- Pb2CuWO6 (C2/m): DFT (r2SCAN) crystallographic density Dx 9.682 g/cm^3, average nearest-neighbor distance 2.038 Å, unit-cell parameter a 10.31 Å, length of lattice vector b 5.438 Å, c 5.456 Å, lattice angle β of the conventional cell 121.8 deg
- Cd2GeO4 (I-42d): DFT (PBEsol) crystallographic density Dx 5.972 g/cm^3, average nearest-neighbor distance 1.897 Å, unit-cell parameter a 7.646 Å, c 6.875 Å, avg. NN distance at the Cd site (4 neighbors) 2.207 Å [lab value: Cd2GeO4 (olivine, Pnma): density = 6.4 g/cm³ (direct density measurement)]
- Zr2TiPd2Si3 (Cmc2_1): DFT (r2SCAN) crystallographic density Dx 6.744 g/cm^3, average nearest-neighbor distance 2.501 Å, unit-cell parameter a 3.849 Å, length of lattice vector b 10.39 Å, c 12.99 Å, avg. NN distance at the Pd site (4 neighbors) 2.443 Å
- HfZrSbP (P-6m2): DFT (r2SCAN) crystallographic density Dx 8.382 g/cm^3, average nearest-neighbor distance 2.676 Å, unit-cell parameter a 3.826 Å, c 13.21 Å, avg. NN distance at the Sb site (6 neighbors) 2.944 Å
- ScCo2Sn (P4/mmm), P4/mmm order with 67% unlike pairs: DFT (PBEsol) crystallographic density Dx 8.099 g/cm^3, average nearest-neighbor distance 2.659 Å
- BeO2 (Pa-3): hybrid DFT (HSE06) crystallographic density Dx 3.515 g/cm^3, average nearest-neighbor distance 1.562 Å, unit-cell parameter a 4.263 Å, avg. NN distance at the Be site (6 neighbors) 1.814 Å
- Ca6Sc2O (Fm-3m): DFT (r2SCAN) crystallographic density Dx 2.045 g/cm^3, average nearest-neighbor distance 2.732 Å, unit-cell parameter a 10.40 Å, avg. NN distance at the Sc site (12 neighbors) 3.680 Å
- Au3In2 (P-3m1): DFT (r2SCAN) crystallographic density Dx 12.82 g/cm^3, average nearest-neighbor distance 2.795 Å, unit-cell parameter a 4.629 Å, c 5.728 Å, average distance from the Au site to the atoms in its nearest-neighbour shell 2.987 Å [lab value: a = 4.537, c = 5.659 Å (X-ray diffraction)]
- Nb2SnSe6 (C2/m): r2SCAN+rVV10 crystallographic density Dx 5.961 g/cm^3, average nearest-neighbor distance 2.622 Å, unit-cell parameter a 16.54 Å, length of lattice vector b 3.590 Å, c 7.567 Å, lattice angle β of the conventional cell 105.2 deg
- Bi2Se3 (P31c): DFT (r2SCAN) crystallographic density Dx 7.056 g/cm^3, average nearest-neighbor distance 2.703 Å, unit-cell parameter a 9.763 Å, c 7.468 Å, avg. NN distance at the Se site (3 neighbors) 2.886 Å [lab value: Bi2Se3 (R-3m): density = 7.67 g/cm³]
- AgAl (Cmcm): DFT (r2SCAN) crystallographic density Dx 6.700 g/cm^3, average nearest-neighbor distance 2.621 Å, unit-cell parameter a 2.984 Å, c 4.290 Å, avg. NN distance at the Ag site (11 neighbors) 2.828 Å
- LaY4 (Cmmm): DFT (r2SCAN) crystallographic density Dx 4.814 g/cm^3, average nearest-neighbor distance 3.419 Å, unit-cell parameter a 5.571 Å, length of lattice vector b 17.05 Å, c 3.592 Å, d_min(Y–any atom) 3.235 Å
- TiZr3SiGe (P-6m2): DFT (r2SCAN) crystallographic density Dx 6.407 g/cm^3, average nearest-neighbor distance 2.748 Å, unit-cell parameter a 4.709 Å, c 5.699 Å, average distance from the Zr site to the atoms in its nearest-neighbour shell 3.010 Å
- Ca2CuInO3S (P4/nmm): hybrid DFT (HSE06) crystallographic density Dx 4.613 g/cm^3, average nearest-neighbor distance 2.212 Å, unit-cell parameter a 4.042 Å, c 14.92 Å, average distance from the Ca site to the atoms in its nearest-neighbour shell 2.384 Å
- NiGa4 (P3_121): DFT (r2SCAN) crystallographic density Dx 7.027 g/cm^3, average nearest-neighbor distance 2.426 Å, unit-cell parameter a 6.028 Å, c 7.607 Å, average distance from the Ga site to the atoms in its nearest-neighbour shell 2.619 Å
- BaGa2B2S7 (R32): hybrid DFT (HSE06) crystallographic density Dx 2.566 g/cm^3, average nearest-neighbor distance 2.008 Å, unit-cell parameter a 6.032 Å, c 32.21 Å, average distance from the S site to the atoms in its nearest-neighbour shell 1.897 Å
- ScAuLiAl (F-43m): DFT (r2SCAN) crystallographic density Dx 6.981 g/cm^3, average nearest-neighbor distance 2.772 Å, unit-cell parameter a 6.403 Å, avg. NN distance at the Au site (8 neighbors) 2.772 Å
- Ti3W2 (R-3m): DFT (r2SCAN) crystallographic density Dx 10.34 g/cm^3, average nearest-neighbor distance 2.663 Å, unit-cell parameter a 4.519 Å, c 13.93 Å, avg. NN distance at the W site (8 neighbors) 2.730 Å
- MgAl2Nb6C3 (Cm), Cm order with 33% unlike pairs: DFT (r2SCAN) crystallographic density Dx 6.201 g/cm^3, average nearest-neighbor distance 2.364 Å, unit-cell parameter a 5.390 Å, length of lattice vector b 9.333 Å, c 14.41 Å, lattice angle β of the conventional cell 97.14 deg
- In5AlP5As (P3m1): DFT (r2SCAN) crystallographic density Dx 4.557 g/cm^3, average nearest-neighbor distance 2.515 Å, unit-cell parameter a 4.136 Å, c 20.44 Å, avg. NN distance at the In site (4 neighbors) 2.558 Å
- MgAu5Zn2 (I4/mmm): DFT (PBEsol) crystallographic density Dx 14.69 g/cm^3, average nearest-neighbor distance 2.731 Å, avg. NN distance at the Zn site (12 neighbors) 2.787 Å
- Pd2AuNiSn4 (P-3m1): DFT (r2SCAN) crystallographic density Dx 9.827 g/cm^3, average nearest-neighbor distance 2.676 Å, unit-cell parameter a 4.078 Å, c 11.07 Å, avg. NN distance at the Ni site (8 neighbors) 2.633 Å
- Zr12ScAl5N6 (P-62m): DFT (r2SCAN) crystallographic density Dx 5.629 g/cm^3, average nearest-neighbor distance 2.453 Å, unit-cell parameter a 5.618 Å, c 14.66 Å, avg. NN distance at the Sc site (12 neighbors) 3.169 Å
- SrBaHfVO6 (F-43m): DFT (r2SCAN) crystallographic density Dx 7.078 g/cm^3, average nearest-neighbor distance 2.135 Å, unit-cell parameter a 8.023 Å, avg. NN distance at the Hf site (6 neighbors) 2.068 Å
- Zr3ReAl3Si2 (P-62m): DFT (r2SCAN) crystallographic density Dx 6.382 g/cm^3, average nearest-neighbor distance 2.658 Å, unit-cell parameter a 6.605 Å, c 4.111 Å, avg. NN distance at the Re site (9 neighbors) 2.660 Å
- BaAl2TiO6 (R3), R3 order with 33% unlike pairs: hybrid DFT (HSE06) crystallographic density Dx 4.044 g/cm^3, average nearest-neighbor distance 1.929 Å, unit-cell parameter a 4.982 Å, c 38.42 Å
- HfRh6Au2 (Immm): DFT (r2SCAN) crystallographic density Dx 14.50 g/cm^3, average nearest-neighbor distance 2.721 Å, unit-cell parameter a 3.882 Å, length of lattice vector b 8.372 Å, c 8.384 Å, avg. NN distance at the Hf site (12 neighbors) 2.754 Å
- Y2WMoSn2C (Cm): DFT (r2SCAN) crystallographic density Dx 8.230 g/cm^3, average nearest-neighbor distance 2.403 Å, unit-cell parameter a 11.40 Å, length of lattice vector b 3.853 Å, c 7.565 Å, lattice angle β of the conventional cell 120.9 deg
- Ag3Ga2 (P-3m1): DFT (r2SCAN) crystallographic density Dx 8.180 g/cm^3, average nearest-neighbor distance 2.607 Å, unit-cell parameter a 4.546 Å, c 5.251 Å, average distance from the Ag site to the atoms in its nearest-neighbour shell 2.844 Å
- BaAuZn2Si (I4mm): DFT (r2SCAN) crystallographic density Dx 7.660 g/cm^3, average nearest-neighbor distance 2.745 Å, unit-cell parameter a 4.417 Å, c 10.96 Å, avg. NN distance at the Si site (5 neighbors) 2.583 Å
- MnCoPtAl (F-43m), -0.5% biaxial strain in the (110) plane: DFT (PBEsol) crystallographic density Dx 10.87 g/cm^3, average nearest-neighbor distance 2.545 Å, minimum distance from Al to its nearest neighbors 2.545 Å, longest Al–X distance (X = first-shell neighbor) 2.564 Å, strain component in the direction normal to (110) 0.387 %
- Ba2Pt3HgSn4 (P-4m2): DFT (r2SCAN) crystallographic density Dx 10.13 g/cm^3, average nearest-neighbor distance 2.905 Å, unit-cell parameter a 4.822 Å, c 10.83 Å, avg. NN distance at the Hg site (4 neighbors) 2.821 Å